Q: What does DFT (PBEsol) give for DyNiSb in F-43m (remark: without LO-TO splitting)?
A: The top zone-centre optical mode is 175 cm⁻¹.

Task: estimate the rVV10 result for rhombohedral InSnPBr in R3m.
Answer: density ρ 5.110 g/cm³, avg. NN distance rNN 2.895 Å, a 4.118 Å, lattice parameter c 22.86 Å and mean bond length between the In site and its 6 nearest neighbours 3.041 Å

Q: What does PW91 give for orthorhombic Fe2CoNi in Pmmm?
A: The net spin moment is 1.83 Bohr magnetons per atom.

Task: estimate the DFT (r2SCAN) result for cubic Ba2LaNbO6 in Fm-3m.
Answer: theoretical lowest direct band-gap energy E_dir 3.537 eV

Q: What does DFT (r2SCAN) give for tetragonal Ca2HfZrO6 in P4/mmm?
A: The cell volume per atom is 13.8 Å3/atom.

Q: What does vdW-DF-C09 give for orthorhombic ordered Mg0.5Zn0.5O in Ima2 (uniaxial [010] strain of +1.5%)?
A: The direction-averaged hole mass mh (harmonic mean) is 0.763 mₑ, the ΔE vs. the undeformed cell is 0.722 meV per atom and the uniaxial tensile stress (negative in compression) is 1.304 GPa.

Q: What does DFT (PBEsol) give for zinc-blende ZnS?
A: The cell volume per atom is 19.2 Å3/atom.
Experiment gives it a volume of 19.78 Å³/atom (diffraction).

Task: estimate the DFT (PBE) result for InGaAl2O6 in R3 (at 2 GPa).
Answer: cell volume per atom 10.0 Å3/atom

Task: estimate the PET-OMAD-S (machine-learned potential) result for orthorhombic ordered Si0.5Ge0.5 in Pmma.
Answer: cell volume per atom 21.2 Å3/atom

Task: estimate the DFT (r2SCAN) result for NiPtGeSi in Pm (remark: doubtful: it includes the strain energy of another functional's geometry).
Answer: ΔHf -0.47 eV per atom

Q: What does PBE+D3(BJ) give for B4N3P in P-6m2?
A: The Voigt–Reuss–Hill shear modulus is 59.89 GPa, the E_Hill is 150.9 GPa, the single-crystal elastic constant C11 is 615.0 GPa, the single-crystal elastic constant C12 is 208.1 GPa and the single-crystal elastic constant C13 is -3.18 GPa.

Task: estimate the hybrid DFT (HSE06) result for tetragonal Cs2SnPbCl6 in P4/mmm (biaxially strained by -2% in the (001) plane).
Answer: theoretical E_gap 1.44 eV

Task: estimate the DFT (r2SCAN) result for tetragonal RuCuAl4 in P4/nmm (biaxially strained by +1% in the (001) plane).
Answer: cell volume per atom 16.4 Å3/atom

Q: What does PBE+D3(BJ) give for tetragonal In3PSb2 in I-4m2 (biaxially strained by +1% in the (001) plane) (remark: without LO-TO splitting)?
A: The top zone-centre optical mode is 267 cm⁻¹.

Task: estimate the PET-OMat-S (machine-learned potential) result for cubic ZrO2 (at 6 gigapascals).
Answer: lowest Γ-point phonon frequency excluding acoustic modes (imaginary reported as negative) 252.8 cm⁻¹

Task: estimate the PET-OMAD-S (machine-learned potential) result for orthorhombic ZrAs2 in Pnma (biaxially strained by +1.5% in the (100) plane).
Answer: ΔE vs. the undeformed cell 5.648 meV per atom and direction-averaged in-plane stress σip (positive for tension) 3.165 GPa